First-principles data

Q: What does PET-OMAD-S+D3(BJ) (machine-learned potential) give for Pb4Hf3ZrS12 [Pm]?
A: The heat of formation is -1.29 eV per atom.

Task: estimate the WC result for the (110) surface of rock-salt CaO [Fm-3m] (13.7 Å film) (remark: doubtful: it includes the strain energy of another functional's geometry).
Answer: specific surface energy 1.55 J m⁻²
In experiments on CaO (Fm-3m), the mean surface energy is 1.31 J/m² (296 K, total surface energy, heat of solution).

Task: estimate the r2SCAN meta-GGA result for Ni3S2(0001) surface [R32] (9.5 Å film).
Answer: calculated electronic band gap 0.00 eV
In the lab, bulk Ni3S2 (R32) shows a band gap of 0 eV (a metal, no gap).

Task: estimate the DFT (PBEsol) result for the (100) surface of rutile TiO2 [P42/mnm] (9.2 Å film).
Answer: mean nearest-neighbour (NN) spacing 1.850 angstrom, separation of the film's two opposite outermost atomic planes 8.814 angstrom and shortest interatomic distance d_min 1.830 angstrom

Task: estimate the LAK result for a free-standing 2D crystal of HfZrS2Se2 [Cm] (1 layer).
Answer: ionization energy 6.17 eV

Q: What does DFT-LDA give for Zn4SiGe3N8 [P1]?
A: The CBM effective mass is 0.23 m_e.

Task: estimate the PBE+D3(BJ) result for a free-standing 2D crystal of WMoSSe3 [Cm] (2 layers).
Answer: hole conductivity effective mass (directional harmonic mean) 1.298 m_e

Q: What does r2SCAN meta-GGA give for the (001) surface of niningerite (MgS) (15.5 Å film)?
A: The specific surface energy is 0.50 J m⁻².

Q: What does DFT (PBE) give for gamma-Ge3N4 [Fd-3m]?
A: The calculated electronic band gap is 1.90 eV.

Task: estimate the PET-OMat-S (machine-learned potential) result for La4Al3FeO12 [Im-3m].
Answer: bulk modulus B 178 GPa

Q: What does DFT (PBE) give for B4 MgO(10-10) surface (8.6 Å film)?
A: The calculated electronic band gap is 2.68 eV.
Experiment gives bulk MgO (Fm-3m) a band gap of 7.8 eV (direct).

Task: estimate the HSE06@PBE result for GeHfO4(010) surface [P21/m] (7.8 Å film).
Answer: calculated electronic band gap 5.75 eV

Q: What does DFT (PBE) give for N-phase NaNbO3(11-20) surface (8.1 Å film) (remark: doubtful: it includes the strain energy of another functional's geometry)?
A: The specific surface energy is 0.92 J m⁻².

Q: What does DFT (PBEsol) give for a neutral Cu antisite on the Al site in CuAlTe2 [R-3m] (28-atom cell, from the pure elements)?
A: The formation energy E_f is 0.86 eV.

Task: estimate the DFT (PBEsol) result for MgTa2O6 [P42/mnm].
Answer: cell parameter a 4.728 angstrom and c 9.181 angstrom
Experiment gives it a = 4.719, c = 9.2 Å (trirutile).

Task: estimate the rev-vdW-DF2 result for a free-standing 2D crystal of rhombohedral GeSe (2 layers) (remark: doubtful).
Answer: electron affinity χ 4.78 eV
In experiments on GeSe (Pnma), the electron affinity is 4.27 eV (ionisation energy less the band gap).

Task: estimate the DFT (PBE) result for C54-TiSi2(010) surface (6.2 Å film).
Answer: DOS near E_F (about ±0.2 eV) 0.607 states/eV per atom

Task: estimate the SevenNet-0 (machine-learned potential) result for Cu4In3AlO8 [P2/m].
Answer: heat of formation -1.36 eV per atom

Task: estimate the r2SCAN meta-GGA result for Si2CGe(11-20) surface [R3m] (8.4 Å film) (remark: doubtful: it includes the strain energy of another functional's geometry).
Answer: specific surface energy 0.62 J m⁻²

Q: What does DFT (PBEsol) give for a (001)-oriented slab of CrP (about 9 Å thick) (remark: doubtful)?
A: The DOS near E_F (about ±0.2 eV) is 1.183 states/eV per atom.

Task: estimate the DFT (PBE) result for Zn3SO2(110) surface [Cmc21] (10.4 Å film).
Answer: electron affinity χ 4.68 eV

Q: What does DFT (PBE) give for HfTiN [Pmn21]?
A: The DOS near E_F (about ±0.2 eV) is 0.472 states/eV per atom.

Task: estimate the DFT (PBEsol) result for AgAuS(100) surface [Cmcm] (4.5 Å film).
Answer: specific surface energy 0.21 J m⁻²

Task: estimate the r2SCAN meta-GGA result for Sn substituting for Sb in B2AsSb [R3m] (1 in 7) (remark: doubtful: it includes the strain energy of another functional's geometry).
Answer: ΔE_sub 0.82 eV

Task: estimate the AM05 result for Bi2Sb4Se2Te7 [Cm].
Answer: calculated ε(lowest unoccupied) − ε(highest occupied) 0.167 eV

Task: estimate the SevenNet-0 (machine-learned potential) result for a neutral Al vacancy (4-fold site) in θ-Al2O3 [C2/m] (30-atom cell, O-rich).
Answer: formation energy E_f 4.08 eV

Task: estimate the SevenNet-0 (machine-learned potential) result for Fe2CoNi [Pmmm] (remark: without LO-TO splitting).
Answer: highest phonon wavenumber at q = 0 (without LO–TO splitting) 265 cm^-1

Q: What does PET-MAD-S 1.6 (machine-learned potential) give for the (100) surface of Si3C2Ge [I-4m2] (9.8 Å film)?
A: The specific surface energy is 1.44 J m⁻².

Task: estimate the DFT (PBEsol) result for PtSeTe [Cm].
Answer: calculated electronic band gap 0.00 eV

Q: What does DFT (PBE) give for C49 HfSi2(001) surface (5.5 Å film) (remark: doubtful: it includes the strain energy of another functional's geometry)?
A: The specific surface energy is 1.69 J m⁻².

Task: estimate the MACE-MPA-0 (machine-learned potential) result for the (010) surface of Mg2CdO3 [Immm] (8.9 Å film).
Answer: specific surface energy 0.55 J m⁻²

Task: estimate the r²SCAN+D4 result for wurtzite HgS(10-10) surface (7.2 Å film) (remark: doubtful: it includes the strain energy of another functional's geometry).
Answer: specific surface energy 0.28 J m⁻²